First-principles data

CuTeTl in P21/m | r²SCAN+rVV10 (remark: with spin-orbit coupling) | ΔE vs. competing phases: 52 meV atom⁻¹
Ga16Ru7Zr6 in Fm-3m | r2SCAN | net magnetization: 0.0 Bohr magnetons per atom
Ba2Ge3Zn5 in P4mm | r²SCAN+rVV10 | K0: 61 GPa
Hf4LiSe8 in R-3m | r²SCAN+rVV10 | mean atomic volume: 24 A^3/atom
AgLa3Se7Sn(10-10) in P63 | r2SCAN | r2SCAN-calculated energy of nondissociative adsorption of H2: -0.15 eV
CdRb2SiTe4 in I-42m | r²SCAN+rVV10 | mean atomic volume: 35 A^3/atom
CaIr2P2 in P3221 | r²SCAN+rVV10 | formation energy: -1.0 eV per atom
tricalcium aluminate(0001) in R3 | r²SCAN+rVV10 | surface formation energy: 1.4 J/m²
As2FeV in P21/m | r2SCAN | calculated E_gap: 0.0 eV
Ga15N16Sb in Im-3m | r²SCANh | theoretical density: 7.45 g/cm^3 | ΔE vs. competing phases: 570 meV atom⁻¹
HgO2Rb2 in I4/mmm | DD-r²SCANH with spin-orbit coupling | calculated E_gap: 5.0 eV
C5H3O5N3 in Pna21 | r²SCAN+rVV10 | calculated E_gap: 2.4 eV
SrEr2Se4 in Pnma, (100) surface | r²SCAN+rVV10 | surface formation energy: 0.7 J/m²
SmFe2Co2B in Cmm2, double counting: fixed, kelvin: 600 | r²SCAN+DMFT at 600 K with a fixed double counting (remark: 4f levels left out) | spectral weight on magnetic ions normalised to the total at the poorer edge of the DMFT energy gap, assigned 0 if there is no gap or a broad band sets it: 0.00 %
Hf5N8Sc3 in R-3m, copper dissolved at low concentration | r2SCAN | solution energy of Cu: 1.74 eV | solution energy of Cu at the solubility limit: 1.74 eV | V(cell with one Cu solute) − V(pristine cell): -1.0 Å3 | heat of solution at saturation minus that from the element: 0.00 eV
LaZn2 in Imma, (100) surface, slab: large | RPBE | Cl adsorption energy (RPBE): -2.28 eV | energy of adsorption of OH (GGA-RPBE): -1.64 eV | RPBE adsorption energy difference ΔE_Cl − ΔE_OH: -0.638 eV
Hg5SSe4 in R3m | r2SCAN | mean atomic volume: 29 A^3/atom
CuPt-ordered GaInP2 in R3m | a fit to the RPA's screening (on r²SCAN's bands) | range-separation parameter μ: 1.22 Å⁻¹
clinopyroxene Ge2MnO6Sr | r²SCAN+U+rVV10 | theoretical density: 4.93 g/cm^3 | ΔE vs. competing phases: -15 meV atom⁻¹
GaLiS4Zn2(001) in I-42m | r²SCAN+rVV10 | surface formation energy: 0.9 J/m²
Y2Si3 in P-1 | PBEsol | formation energy: -0.8 eV per atom
zinc arsenate in P21/c | HSE06 | formation energy: -1.5 eV per atom
Ti3CO in C2/c | r2SCAN | net magnetization: 0.0 Bohr magnetons per atom
Na2O12Te4W in C2/c | r²SCAN+rVV10 | mean atomic volume: 14 A^3/atom
OSeZr in P213, face: (1 1 1), atoms: as cut | a search for surface states (r²SCAN) | calculated total extent of surface states into the band gap: 0.29 eV | calculated in-gap extent of occupied surface states above the bulk VBM: 0.02 eV | calculated intrusion of empty surface bands into the bulk gap: 0.27 eV
Sc4V2O9 in P-3c1 | a search for hops corrected in HSE06 (with a learned potential, which alone relaxed some or all structures) | Em (H_i, lowest-barrier path, HSE06): 0.734 eV
Zn2Mo3O8 in P63mc, Cr on Mo's site | the study of a defect (r²SCAN, against HSE06's band edges) | defect formation energy at mid-gap under the most favorable growth conditions: 1.06 eV
Fe53P in R32 | r2SCAN | formation energy: 0.1 eV per atom
CuPdS2(111) in Pmna | r2SCAN | work function Φ: 5.5 eV
Mo2N in I41/amd | PBEsol | mean atomic volume: 12 A^3/atom [experimental value: volume = 11.76 Å³/atom (diffraction)]
ISZr in Pmmn | r²SCAN+rVV10 | G: 26 GPa | Young's modulus of elasticity: 61 GPa
sodium triniobate in P21/m | r2SCAN | theoretical density: 3.75 g/cm^3 | ΔE vs. competing phases: 107 meV atom⁻¹ | E_coh: 6.33 eV per atom